Simulation summary

PBEsol predicts that Fe2CoGe (space group C2/m) (remark: doubtful: it relaxed to a cell whose proportions differ from the given one's by over 8%) has a mean atomic volume of 11.3 Å³/atom.

Experiment gives unstrained BaRuO3 (R-3m) a volume of 13.78 Å³/atom (diffraction). PET-MAD-S 1.6 (machine-learned potential) predicts that 9R-BaRuO3 (space group R-3m) (+1.6% uniaxial strain along [0001]) has a mean atomic volume of 13.8 Å³/atom.

HSE06 gives La6Cu2SiGeSe14 (space group P3) (-2.4% uniaxial strain along [1-100]) a mean atomic volume of 25.4 Å³/atom.

PBEsol predicts that HgSnAs2 (space group I-42d) has a mean atomic volume of 28.1 Å³/atom.

r2SCAN predicts that CaZnAuAl (space group Cmc21) has a mean atomic volume of 19.7 Å³/atom.

N12 gives KCaIrH6 (space group F-43m) a mean atomic volume of 11.5 Å³/atom.

HSE06 gives Cu2ZnSnSe3Te (space group Cm) a mean atomic volume of 24.8 Å³/atom.

MACE-MPA-0 (machine-learned potential) predicts that Sn3SiGe4 (space group Amm2) (+1% biaxial strain in the (100) plane) has a mean atomic volume of 27.6 Å³/atom.

PET-OMAD-S (machine-learned potential) predicts that SrAs2Se4 (space group P1) has a mean atomic volume of 28.1 Å³/atom.

In experiments on unstrained VCoSi (Pnma), the volume is 12.23 Å³/atom (293 K, diffraction). r2SCAN gives VCoSi (space group F-43m) (+2.4% biaxial strain in the (001) plane) a mean atomic volume of 13.4 Å³/atom.

HSE06 gives AlInSbBi (space group Pmm2) a mean atomic volume of 33.5 Å³/atom.

PET-MAD-S 1.6 (machine-learned potential) predicts that Hg2SiTe4 (space group I-42m) has a mean atomic volume of 34.8 Å³/atom.

r2SCAN+SOC predicts that Pt2Cu5Ni (space group I4/mmm) (+1% biaxial strain in the (100) plane) has a mean atomic volume of 12.5 Å³/atom.

AM05 predicts that LaZrAg2Sb2 (space group P-3m1) has a mean atomic volume of 22.9 Å³/atom.

As measured, unstrained SrC2 (I4/mmm) has a volume of 19.09 Å³/atom (diffraction). AM05 gives CaC2-type SrC2 (+2.4% biaxial strain in the (110) plane) a mean atomic volume of 19.5 Å³/atom.

Experimentally, CuAlSe2 (I-42d) has a volume of 21.54 Å³/atom (diffraction). LDA predicts that CuAu-ordered CuAlSe2 has a mean atomic volume of 20.2 Å³/atom.

r2SCAN predicts that chalcopyrite ZnSnN2 has a mean atomic volume of 13.5 Å³/atom.

MACE-MPA-0 (machine-learned potential) predicts that MgCd2ZnO4 (space group Cm) has a mean atomic volume of 14.4 Å³/atom.

LDA gives Pb2Zn2S3Se (space group P3m1) a mean atomic volume of 25.6 Å³/atom.

LDA gives NbW3S8 (space group R-3m) a mean atomic volume of 17.1 Å³/atom.

r2SCAN-L gives TiMo3Si2C6 (space group P3m1) (-1.5% uniaxial strain along [0001]) a mean atomic volume of 12.0 Å³/atom.

r2SCAN+rVV10 predicts that ZrV2S5Se (space group Cm) has a mean atomic volume of 20.1 Å³/atom.

HSE06 gives VGe2 (space group Fddd) a mean atomic volume of 14.3 Å³/atom.

In experiments on TaNi2 (I4/mmm), the volume is 13.11 Å³/atom (diffraction). MACE-MPA-0 (machine-learned potential) gives TaNi2 (space group P6/mmm) a mean atomic volume of 13.1 Å³/atom.